First-principles data

## B2NAs (space group P-4m2), +1.6% uniaxial strain along [001]
HSE06 results
volume: 10 Å³/atom

## NiPt2CoFe2 (space group P4mm)
MACE-MPA-0 (machine-learned potential) results
volume: 13 Å³/atom

## silicon(IV) oxide (SiO2) (space group I-42d), +1% [110] uniaxial strain
HSE06 results
volume: 16 Å³/atom
experiment: unstrained SiO2 (P3121): volume = 12.58 Å³/atom (diffraction)

## Heusler SnRu2Hf
PET-OMAD-S (machine-learned potential) results
volume: 16 Å³/atom

## Mg4RbSb3 (space group P4/mmm), pressurized to 2 GPa
HISS+SOC results
volume: 29 Å³/atom

## Al2YSc2N5 (space group R3m), biaxially strained by -1.5% in the (0001) plane
LDA results
volume: 10 Å³/atom

## Zn2Cu2MgSr (space group P-3m1)
r2SCAN results
volume: 19 Å³/atom

## Cu4Ti3 (space group I4/mmm), biaxially strained by -2% in the (001) plane
PBEsol results
volume: 13 Å³/atom
experiment: unstrained Cu4Ti3 (I4/mmm): volume = 13.86 Å³/atom (diffraction)

## ZnTi (space group P4/mmm)
optB88-vdW results
volume: 15 Å³/atom

## HgZn4STe4 (space group R3m)
r2SCAN50+SOC results
volume: 28 Å³/atom

## alpha-nickel sulphide
LDA results
volume: 12 Å³/atom
experiment: volume = 13.71 Å³/atom (300 K, diffraction)

## AlZn3Pd4 (space group I4/mmm)
LDA results
volume: 13 Å³/atom

## zinc metavanadate (ZnV2O6) (space group Amm2), biaxially strained by +2% in the (001) plane
PBEsol results
volume: 15 Å³/atom
experiment: unstrained ZnV2O6 (C2): volume = 11.07 Å³/atom (diffraction)

## Ti2YN3 (space group I4/mmm), pressurized to 4.5 GPa
rMS-RPBEl results
volume: 11 Å³/atom

## TaZrSi2 (space group Pmc2_1)
LDA results
volume: 16 Å³/atom

## ordered Sc0.5Al0.5N (space group I4_1/amd)
r2SCAN results
volume: 10 Å³/atom

## zinc carbodiimide (ZnCN2) (space group I-42d), -1.5% [110] uniaxial strain
HSE06 results
volume: 13 Å³/atom
experiment: unstrained ZnCN2 (I-42d): volume = 13.16 Å³/atom (293 K, diffraction)

## AlGa2N2Sb (space group P3m1)
PET-MAD-S 1.6 (machine-learned potential) results
volume: 16 Å³/atom

## Pb2AlFe4V (space group R-3m)
r2SCAN results
volume: 14 Å³/atom

## In3GaNSb3 (space group Pm)
PET-OMat-S (machine-learned potential) results
volume: 29 Å³/atom

## Sn4Cu3 (space group C2/m)
r2SCAN results
volume: 20 Å³/atom

## SnBaN2 (space group P4/nmm)
r2SCAN+rVV10 results
volume: 18 Å³/atom

## antiperovskite SnCa3O
rMS-RPBEl results
volume: 23 Å³/atom
experiment: volume = 22.59 Å³/atom (diffraction)

## Ni7Fe (space group Fm-3m)
r2SCAN results
volume: 11 Å³/atom

## Nb6TiZr2 (space group Fmmm), pressurized to 9 GPa
HSE06 results
volume: 18 Å³/atom

## Al5As3O3 (space group Pmm2)
SCAN results
volume: 19 Å³/atom

## LaZn2GaGe (space group Imm2)
PET-MAD-S 1.6 (machine-learned potential) results
volume: 19 Å³/atom

## NaIr3B (space group P6/mmm)
mBEEF results
volume: 14 Å³/atom

## BaZn2N2 (space group P-3m1)
HISS+SOC results
volume: 14 Å³/atom

## Ga4Ba (space group I4/mmm)
HSE06 results
volume: 23 Å³/atom
experiment: volume = 22.48 Å³/atom (diffraction)

## elpasolite AlLiK2H6, biaxially strained by +0.8% in the (001) plane
r2SCAN+D3(BJ)-ATM results
volume: 12 Å³/atom

## pyroxene-type GaBiO3, +2.4% [001] uniaxial strain
r2SCAN+D4 results
volume: 14 Å³/atom